{"formula": "Rb4NiO3", "sg": "R3", "xc": "r²SCAN", "largest site-resolved magnetic moment [μB]": 1.38, "saturation magnetic polarisation J_s [T]": 0.13, "FM stabilisation energy against the most favourable competing order [meV per magnetic atom]": 1}
{"formula": "monoclinic AgFeO(SO₄)", "sg": "C2/c", "xc": "r²SCAN", "largest site-resolved magnetic moment [μB]": 3.64, "saturation magnetic polarisation J_s [T]": 0.00, "FM stabilisation energy against the most favourable competing order [meV per magnetic atom]": -217}
{"formula": "tetragonal Gd₃UN₄", "sg": "I4/mmm", "xc": "r²SCAN", "remark": "the magnetic order is undecided", "largest site-resolved magnetic moment [μB]": 6.97, "saturation magnetic polarisation J_s [T]": 0.00, "magnitude of the spin polarization at the Fermi level [%]": 0.0, "FM stabilisation energy against the most favourable competing order [meV per magnetic atom]": -3}
{"formula": "Ca3Mn5O12", "sg": "R3", "xc": "r²SCAN", "largest site-resolved magnetic moment [μB]": 4.11, "saturation magnetic polarisation J_s [T]": 0.00, "FM stabilisation energy against the most favourable competing order [meV per magnetic atom]": -33}
{"formula": "monoclinic Sm₂ReMnB₄", "sg": "P2₁/m", "xc": "r²SCAN", "remark": "4f moments left out", "largest site-resolved magnetic moment [μB]": 3.11, "saturation magnetic polarisation J_s [T]": 0.00, "magnitude of the spin polarization at the Fermi level [%]": 0.0, "FM stabilisation energy against the most favourable competing order [meV per magnetic atom]": -18.7}
{"formula": "Mn2Au", "sg": "I4/mmm", "xc": "r²SCAN", "largest site-resolved magnetic moment [μB]": 3.99, "saturation magnetic polarisation J_s [T]": 0.00, "magnitude of the spin polarization at the Fermi level [%]": 0.0, "FM stabilisation energy against the most favourable competing order [meV per magnetic atom]": -393.6, "observed": "ordered moment 4 μB (for Mn, roughly, by neutron diffraction, on a powder)"}
{"formula": "orthorhombic USc₂Hf₂Pt₅", "sg": "Cmcm", "xc": "r²SCAN", "largest site-resolved magnetic moment [μB]": 1.99, "saturation magnetic polarisation J_s [T]": 0.00, "magnitude of the spin polarization at the Fermi level [%]": 0.0, "FM stabilisation energy against the most favourable competing order [meV per magnetic atom]": -5}
{"formula": "monoclinic KCr₃Se₂S₃", "sg": "C2/m", "xc": "r²SCAN", "largest site-resolved magnetic moment [μB]": 2.83, "saturation magnetic polarisation J_s [T]": 0.19, "FM stabilisation energy against the most favourable competing order [meV per magnetic atom]": -43.4}
{"formula": "orthorhombic SrReO₃", "sg": "Imma", "xc": "r²SCAN", "largest site-resolved magnetic moment [μB]": 1.18, "saturation magnetic polarisation J_s [T]": 0.00, "FM stabilisation energy against the most favourable competing order [meV per magnetic atom]": -425}
{"formula": "cubic MnN", "sg": "F-43m", "xc": "r²SCAN", "largest site-resolved magnetic moment [μB]": 2.84, "saturation magnetic polarisation J_s [T]": 0.00, "magnitude of the spin polarization at the Fermi level [%]": 0.0, "FM stabilisation energy against the most favourable competing order [meV per magnetic atom]": -151.4, "observed": "MnN (theta-MnN, tetragonally distorted NaCl type, I4/mmm): ordered moment 3.3 μB (for Mn, 300 K, neutron powder diffraction)"}
{"formula": "tetragonal CuCr₂TeSe₂Cl", "sg": "P4₁", "xc": "r²SCAN", "largest site-resolved magnetic moment [μB]": 3.00, "saturation magnetic polarisation J_s [T]": 0.46, "FM stabilisation energy against the most favourable competing order [meV per magnetic atom]": 23}
{"formula": "YMn2O4", "sg": "P-1", "xc": "r²SCAN", "largest site-resolved magnetic moment [μB]": 3.98, "saturation magnetic polarisation J_s [T]": 0.00, "FM stabilisation energy against the most favourable competing order [meV per magnetic atom]": -43}